Computed values

## trigonal AlSbSiS in P3m1
rev-vdW-DF2 results
lowest zone-center optical phonon frequency (negative if imaginary): 71.00 cm-1

## monoclinic NbW2S4 in C2/m
WC results
DOS within ~0.2 eV of EF: 0.480 states/eV per atom

## Nb2AlC in R-3m, -1.5% biaxial strain in the (0001) plane
optB88-vdW results
theoretical bandgap: 0.0 eV
measured: unstrained Nb2AlC (P63/mmc): band gap = 0 eV (a metal, no gap)

## rhombohedral LaSc3GaN5 in R3m
GGA-PBEsol results
remark: doubtful: the gap is so narrow that the bands may be crossed or inverted
theoretical minimum vertical band gap: 0.709 eV